Computed values

[r²SCAN+U] WCl3 (tungsten(III) chloride) (No. 148): formation energy = -1.06 eV atom⁻¹
[HSE06] CuLaS2 (No. 14): volume = 20.8 Å3/atom; vs experiment: volume 20.70 Å³/atom (diffraction)
[mBJ] Ca3Cs2Ge8 (No. 148): computed TB-mBJ direct–fundamental bandgap difference ΔEg = 0.00 eV
[r²SCAN+U+rVV10] I4MnTi (No. 166): volume = 34.3 Å3/atom
[r²SCAN+rVV10 with independent particles and HSE06's gap] K2LiTlCl6 (Fm-3m), gap: HSE06, wavelength: 589, thickness: 500: ε∞ (IPA) = 3.17
[r2SCAN] U2Ta6N9 (C2/m): formation energy = -1.37 eV atom⁻¹
[r²SCAN+U] CrTiO3(OH) (Pmc21): formation energy = -2.50 eV atom⁻¹
[r2SCAN] AsKZn (No. 187): computed bandgap = 0.72 eV
[r²SCAN+U] Cl6FeLiNi (No. 34): density ρ = 3.08 g/cm³, E_compound − E_competing phases = 49 meV atom⁻¹
[r²SCAN+rVV10] AcKO6Tc2 (No. 123): net magnetization = 0.00 μ_B/atom
[r2SCAN] NaOSr2 (No. 67): density ρ = 2.33 g/cm³, E_compound − E_competing phases = 52 meV atom⁻¹, atomization energy per atom = 3.32 eV atom⁻¹, DOS at the Fermi level = 0.45 per eV per atom
[r²SCAN+rVV10] half-Heusler MgPdSb (F-43m): net magnetization = 0.00 μ_B/atom